Os in P63/mmc, at 2.5 GPa by r2SCAN -> volume 14.0 Å³ per atom; vs observed: Os (P63/mmc) at ambient pressure: volume 13.99 Å³/atom (diffraction)
Mg2CdPbO4 in P4mm by rev-vdW-DF2 -> volume 15.3 Å³ per atom
CsReS4 in I4_1/amd by PBE -> volume 36.4 Å³ per atom
Ge3SSeTe in P3m1 by SevenNet-0 (machine-learned potential) -> volume 25.2 Å³ per atom
TaNbSe5 in P2/m by PBEsol -> volume 28.0 Å³ per atom
Cs4IrPtF12 in P-3m1 by SevenNet-l3i5 (machine-learned potential) -> volume 20.1 Å³ per atom
Li2CdPb in Fm-3m by PBEsol -> volume 19.1 Å³ per atom; vs observed: volume 18.71 Å³/atom (diffraction)
ordered Ge0.6Si0.4 in R-3m, +1.2% biaxial strain in the (0001) plane by PBEsol -> volume 22.0 Å³ per atom